Simulation summary

r2SCAN+D4 predicts that Ti2SnC MAX phase in P63/mmc has a volume of 14.8 Å³ per atom.

r2SCAN+U, with HSE06's ε∞ gives orthorhombic FeLiPO4 in Pnma, no. 62 a static dielectric constant of 8.2.

PBE predicts that LiBa4Ta3O12 in P63mc has a volume of 14.2 Å³ per atom. Experiment gives it a volume of 13.91 Å³/atom (diffraction).

BEEF-vdW predicts that half-Heusler ZnLiN has a lattice constant a of 4.951 Å. In the lab, ZnLiN (F-43m) shows a = 4.88 Å (antifluorite type).

r2SCAN0 predicts that Ba2SmInTe5 in Cmc21 has a volume of 37.4 Å³ per atom. As measured, Ba2SmInTe5 (Cmc21) has a volume of 35.76 Å³/atom (153 K, diffraction).

PBE0 gives NASICON-type RbTi2P3O12 an isotropic shear modulus of 64.7 GPa, an isotropic Young's modulus of 167 GPa, an isotropic Poisson's ratio of 0.291, an elastic constant C11 of 187 GPa, an elastic constant C12 of 77.3 GPa and an elastic constant C13 of 112 GPa.

HSEsol gives ZnCo2O4 in Fd-3m (remark: the highest of several) a LO phonon at Γ of 766 cm⁻¹.

HSEsol gives CrBr3 in R-3 a magnetic moment of 0.75 μB per atom. In the lab, it shows a saturation moment per atom of 0.75 μB (layered rhombohedral, magnetization).